formula  space group  system  method  remark  result  lab value
Nb2Ti3C5  C2/m, No. 12  (100) surface, t_film = 13.3 Å  r2SCAN meta-GGA  -  density of states within about 0.2 eV of the Fermi energy 0.299 states/eV per atom  -
Sc2NO  C2/c, No. 15  (001) surface, t_film = 8.9 Å  HSE06 hybrid DFT  -  calculated band gap 0.0 eV  -
Sr4SeSI4  C2/m, No. 12  -  PBEsol+D3  doubtful: it includes the strain energy of another functional's geometry  E_f -2.1 eV atom⁻¹  -
wolframite-type NiMoO4  -  Au replacing Ni (Au(Ni)), 1 of 4 replaced  r2SCAN meta-GGA  not the ground state  calculated widest gap in the density of states around EF 0.344 eV; calculated electronic gap between occupied and empty levels 0.000 eV  undoped NiMoO4 (P2/c): band gap = 1.7 eV (polycrystal, 295 K, optical reflectance edge)